| Formula | Space group | Functional | Volume [Å3/atom] | experimental value |
|---|---|---|---|---|
| cubic double perovskite strontium magnesium tungstate | - | PBE | 13 | - |
| monoclinic GaTe | C2/m | PBE+D3(BJ) | 30 | volume 29.94 Å³/atom (diffraction) |
| silicon (Si) | - | r2SCAN | 20 | volume 20.02 Å³/atom (298 K, diffraction) |
| tetragonal ordered CdSe₀.₅S₀.₅ | P-4m2, tetragonal | LDA | 26 | - |
| scheelite calcium tungstate | - | PET-OMAD-S (machine-learned potential) | 13 | volume 13.02 Å³/atom (298 K, diffraction) |
| Cu3Au-type PdAu₃ | - | PBE | 17 | - |
| tetragonal ordered AlAs₀.₅P₀.₅ | P-4m2, tetragonal | MS2 | 22 | - |
| rock-salt calcium selenide | - | PET-OMAD-S (machine-learned potential) | 25 | - |
| rhombohedral Bi₂FeAlO₆ | R3, rhombohedral | PET-OMat-S (machine-learned potential) | 12 | - |
| orthorhombic AlGa₃As₃Sb | Pmm2, orthorhombic | PBEsol | 24 | - |
| monoclinic AlNO₄ | P2₁, monoclinic | MACE-MPA-0 (machine-learned potential) | 12 | - |
| ScGaS3 | P3m1 | PBE+D3(BJ) | 21 | - |
| tetragonal LaY₃O₄I₄ | I4mm, tetragonal | SevenNet-l3i5+D3(BJ) (machine-learned potential) | 24 | - |
| ε-InSe | P-6m2 | PBE+D3(BJ) | 29 | - |
| monoclinic magnesium titanate (MgTiO₃) | C2/m, monoclinic | r2SCAN | 10 | MgTiO3 (R-3): volume 10.25 Å³/atom (diffraction) |
| Hg4S2TeSe | Pm | Stillinger-Weber (force field) | 28 | - |